First-principles data

Ir3Cu (#166), at the lattice parameters of Ir3Pt by DFT-LDA → DOS near EF (about ±0.2 eV) 0.859 states/eV per atom, mean Fermi velocity ⟨vF⟩ 5.254 10⁵ m/s
MgCdCo2O4 (R3m) by r²SCAN+rVV10 (remark: not the ground state) → magnetization M 0.75 μB/atom
V4Mo (#166), under 12 GPa by DFT (PBEsol) → DOS near EF (about ±0.2 eV) 1.257 states/eV per atom
ScPt2In (#123) by r2SCAN meta-GGA → density 12.94 g/cc, average nearest-neighbor distance 2.853 Å, a 3.456 Å, length of lattice vector c 5.911 Å, mean bond length between the In site and its 10 nearest neighbours 2.880 Å
HfIrCu (#63), +1.6% biaxial strain in (010), no Poisson relaxation by DFT (PBEsol) (remark: without LO-TO splitting) → highest phonon wavenumber at q = 0 (without LO–TO splitting) 219 1/cm
NiPdSn (I4/mmm) by vdW-DF3-opt1 → DOS near EF (about ±0.2 eV) 0.686 states/eV per atom
HfNbN2 (#25) by WC (remark: doubtful: it includes the strain energy of another functional's geometry) → formation enthalpy -1.39 eV atom⁻¹
V6IrGa (#200) by DFT (PBEsol) (remark: without LO-TO splitting) → highest phonon wavenumber at q = 0 (without LO–TO splitting) 295 1/cm
La3CuSnSe7 (#173), +1.2% (0001) biaxial strain by r2SCAN meta-GGA → E_strained − E_unstrained 1.746 meV/atom, half-trace of the in-plane stress tensor (compression negative) 0.887 GPa
Mo2RhAl9 (#149) by r2SCAN meta-GGA → V/N 14.9 Å^3/atom
Cd2ZnSTe2 (#44) by LAK → calculated smallest direct gap 1.260 eV
In3BP4 (R3m) by PET-MAD-S 1.6 (machine-learned potential) → modulus of rigidity (Hill average) 29.83 GPa, E_Hill 79.17 GPa, elastic tensor component C11 105.6 GPa, elastic tensor component C12 62.64 GPa, elastic tensor component C13 45.74 GPa, elastic tensor component C33 175.4 GPa
HgZn3Te4 (#38) by Stillinger-Weber (force field) → wavenumber of the lowest-lying optical phonon at the Brillouin zone centre (negative if imaginary) 47.15 1/cm
HfPt (#129) by r2SCAN meta-GGA → V/N 18.9 Å^3/atom [expt.: HfPt (Pm-3m): volume = 16.85 Å³/atom (diffraction)]
Cd4SSe3 (#6) by GW (G0W0 from HSE06) → calculated Eg 1.76 eV
Hf2Cr3Mn (#166), uniaxial [11-20] strain of +3.6% by HSE06 hybrid DFT (remark: without LO-TO splitting) → highest phonon wavenumber at q = 0 (without LO–TO splitting) 348 1/cm
magnesium germanium nitride (MgGeN2) (#160) by r2SCAN meta-GGA → wavenumber of the lowest-lying optical phonon at the Brillouin zone centre (negative if imaginary) 162.0 1/cm, lattice thermal conductivity at 300 K, averaged over x, y and z 54.98 W/(m·K), basal-plane (⊥ c) lattice thermal conductivity at T = 300 K 62.09 W/(m·K), κph ∥ c at 300 K 40.76 W/(m·K), isotropic average of the lattice thermal conductivity tensor at 300 K in the absence of isotopic disorder 62.55 W/(m·K)
TaNbPt2Pd8 (#12), uniaxial [100] strain of +4.5% by r2SCAN meta-GGA → wavenumber of the lowest-lying optical phonon at the Brillouin zone centre (negative if imaginary) 41.70 1/cm
Pd3In (Pm-3m), -0.8% uniaxial strain along [110] by mBEEF → V/N 15.8 Å^3/atom
Ra2SeF2 (#139) by HSE06 hybrid DFT → calculated smallest direct gap 3.646 eV
Sr4Au4In3Ag (P1) by PET-OMAD-S (machine-learned potential) → bulk modulus 52 GPa
Mg3ZnO4 (Pmmm) by DFT (PBEsol) (remark: without LO-TO splitting) → highest phonon wavenumber at q = 0 (without LO–TO splitting) 565 1/cm
PbSn4SeTe4 (#107) by r2SCAN meta-GGA → calculated smallest direct gap 0.345 eV
TiV2Ru (#71) by DFT (PBEsol) → bulk modulus 214 GPa
Co2AlGe2 (P-3m1) by PET-OMat-S (machine-learned potential) (remark: without LO-TO splitting) → highest phonon wavenumber at q = 0 (without LO–TO splitting) 342 1/cm
MgZn3W4O16 (#3) by DFT (PBEsol) → formation enthalpy -2.12 eV atom⁻¹
MnGaSi (#139) by DFT (PBEsol) → DOS near EF (about ±0.2 eV) 0.662 states/eV per atom, modulus of rigidity (Hill average) 78.88 GPa, E_Hill 201.6 GPa, elastic tensor component C11 257.4 GPa, elastic tensor component C12 111.9 GPa, elastic tensor component C13 91.03 GPa
SnSi3O8 (#81) by HISS → calculated smallest direct gap 6.941 eV
GaAlPSb (#25), +3% (010) biaxial strain by r2SCAN meta-GGA (remark: doubtful: the gap is so narrow that the bands may be crossed or inverted) → calculated Eg 0.09 eV
Ti2RuAl (#71) by WC → formation enthalpy -0.49 eV atom⁻¹
Si5C (#8) by optB88-vdW → DOS near EF (about ±0.4 eV) 0.102 states/eV per atom
MoFe3Si2 (#123), uniaxial [001] strain of -0.8% by r2SCAN meta-GGA → wavenumber of the lowest-lying optical phonon at the Brillouin zone centre (negative if imaginary) 149.5 1/cm